DFT results

Sc2InAlN4 (P2/m), +3.6% uniaxial strain along [100]; DFT-r2SCAN; average volume per atom: 11 Å³/atom
MgPdCuGe (F4̄3m); HSEsol; calculated energy band gap: 0.0 eV
Sn₃GeS₂Se₆ (P3m1); DFT (LDA); B_0: 39 GPa
molybdenum mononitride (P6₃/mmc), (101̄0) plane strained biaxially by -1.2%; DFT-HSE06; average volume per atom: 10 Å³/atom; vs experimental value: unstrained MoN (P63mc): volume = 10.01 Å³/atom (diffraction)
RhPt₂Cd (C2/m); DFT-PBEsol; average DOS within approximately ±0.4 eV of the Fermi level: 0.820 states/eV per atom; maximum zone-centre phonon frequency ω_max of the modelled cell: 220.5 cm^-1
niobium monoarsenide (I4₁md); revPBE0; average volume per atom: 17 Å³/atom; vs experimental value: volume = 17.39 Å³/atom (diffraction)
Tl2Sn2S3 (C2/m); PET-MAD-S 1.6 (machine-learned potential); B_0: 25 GPa
Ca6SnSe2S6 (Fm-3m); TPSS; ΔH_f: -1.9 eV atom⁻¹
AgTlSSe (I2₁2₁2₁); DFT-PBEsol; frequency of the lowest Γ-point optical mode (negative values denote imaginary frequencies): 24.27 cm^-1
Sr₂OS (R3̄m); DFT-PBEsol; calculated min. direct gap: 2.677 eV
Ba₂SrCdS₄ (Cmmm); RS-DDH; calculated energy band gap: 2.6 eV
Ga₃AlN₂P₂ (P3m1), uniaxial strain ∥ [112̄0]: +1.5%; DFT-PBEsol (remark: doubtful); intrinsic resistivity at 300 K: 52 uOhm cm
InGa₄N₃Sb₂ (R3m); DFT-HSE06; average volume per atom: 18 Å³/atom
RhPt₂Sn (P4/mmm), uniaxial strain ∥ [110]: -1.2%; DFT-HSE06; calculated energy band gap: 0.0 eV
Mg₃Sn₃S₂Se₄ (P3̄m1); PET-OMAD-S (machine-learned potential); average volume per atom: 22 Å³/atom
CsCd₄As₃ (P4/mmm); PET-OMAD-S (machine-learned potential); B_0: 29 GPa
In₄AsPBi₂ (I4̄); MS0; average volume per atom: 32 Å³/atom
Fe2CoNi (F222); PET-OMat-S (machine-learned potential); average volume per atom: 11 Å³/atom
TiV3O6 (R3); DFT-HSE06; ΔH_f: -2.9 eV atom⁻¹
Sc5Al2N7 (R-3m), +1.5% biaxial strain in the (0001) plane, other dimensions held; r2SCAN+rVV10; calculated energy band gap: 0.7 eV
SiO2 (I-42d), +2% uniaxial strain along [110]; DFT-r2SCAN; mean ε_trans: 0.021 %
HfMoS3Te (P3m1), at 1 GPa; rVV10; average DOS within approximately ±0.2 eV of the Fermi level: 0.663 states/eV per atom
V2PdAgS4 (P-3m1); DFT-PBEsol; ΔH_f: -0.8 eV atom⁻¹
KAgTe (P4/nmm); TPSSh; calculated min. direct gap: 1.484 eV
ScCuSe₂ (P4̄2₁m), lattice fixed to that of ScCuS₂; GW (G₀W₀@r2SCAN); calculated energy band gap: 1.5 eV
Ni₂Al₃ (I4/mmm); DFT-PBEsol (remark: without LO-TO splitting); highest-frequency Γ mode without LO–TO splitting: 384 cm^-1
Cd₃Zn₂Se₂Te₃ (R3m), (0001) plane strained biaxially by -0.75%; DFT-HSE06; unit cell dimension a: 4.369 Å; lattice parameter c: 54.28 Å; D_calc: 5.601 g/cc; mean distance to the closest neighbouring atom: 2.635 Å; minimum first-shell coordination distance d_min of Se: 2.467 Å; longest Se bond length in the first coordination shell: 2.673 Å
TaMoPt₂ (Pmmm); DFT-PBEsol; B_0: 287 GPa
MgO (Fm-3m); DFT-r2SCAN; average volume per atom: 9 Å³/atom; vs experimental value: volume = 9.35 Å³/atom (300 K, diffraction)
GaSb2O4Br (P4/mmm), on the lattice of InSb2O4Br; DFT-PBEsol; median optical transition energy E_med: 5.236 eV
BeZn₃S₄ (R3m); ωB97X (remark: doubtful: differences from other cells or methods may come from unequal k-meshes, smearings or other settings); calculated energy band gap: 9.1 eV
PtCoO₂ (R3̄m); optB86b-vdW (remark: doubtful: the average over energy may be far from the value at the Fermi level itself, and can even change the other way); average DOS within approximately ±0.2 eV of the Fermi level: 0.213 states/eV per atom